Calculated properties

Within HSE06 hybrid DFT, InBr3 (indium(III) bromide) in C2/m is found to have a computed band gap of 4.0 eV.
SrMn2As2 in P-3m1 was studied in r2SCAN meta-GGA, where its spin moment of Mn equals 4.08 μB. Experimentally, it has an ordered moment of 3.6 μB (trigonal CaAl2Si2-type, for Mn, neutron diffraction).
RbBO2 (rubidium metaborate) in R-3c was studied in rVV10, where its formation energy equals -2.4 eV per atom. When it is measured, the formation enthalpy is -2.516 eV/atom (298 K).
La5Si3 in I4/mcm was studied in optB86b-vdW, where its lattice constant a equals 7.974 Å and its lattice constant c equals 13.692 Å. Measurements on it find a = 7.953, c = 14.04 Å (Cr5B3 type).
Within r2SCAN0, rock-salt ytterbium monosulfide in Fm-3m (remark: of the electrons alone, at long wavelengths) is found to have a refractive index of 2.41 and a birefringence of 0.000.
Within DFT (PBE), TlAgTe2 in I-4m2 is found to have a formation energy of 0.0 eV per atom. In experiments on it, the formation enthalpy is -71.51 kJ/mol (298 K, EMF).
Within HSE06, corrected for spin-orbit coupling, BaAg2SnS4 in I222 is found to have a computed least direct gap of 2.10 eV.
spherocobaltite (cobalt carbonate) was studied in HSEsol (remark: in its own antiferromagnetic order), where its magnetic moment equals 0.0 μB per atom.
orthorhombic PdS2 in Pbca was studied in PET-OMATPES (a learned potential that was trained on r2SCAN), at its own relaxed structure and not DFT's, where its volume equals 20 Å³ per atom. In experiments on it, the volume is 18.99 Å³/atom (diffraction).
α-spodumene (LiAlSi2O6) was studied in rVV10, where its lattice constant a equals 9.602 Å, its lattice constant b equals 8.459 Å, its lattice constant c equals 5.277 Å and its cell angle β equals 110.52 degrees. Experimentally, it has a = 9.465, b = 8.393, c = 5.219 Å (single crystal, single-crystal XRD at ambient pressure, on the paper's own axes).
InSb2Se4Br in C2/m (r2SCAN+rVV10 optimized structure) was studied in HLE17, where its computed least direct gap equals 1.52 eV. Measurements on it find a band gap of 1.35 eV (UV-vis diffuse reflectance).
Na2SiO3 in Cmc21 was studied in BEEF-vdW, where its volume equals 13 Å³ per atom. Experiment gives it a volume of 12.58 Å³/atom (diffraction).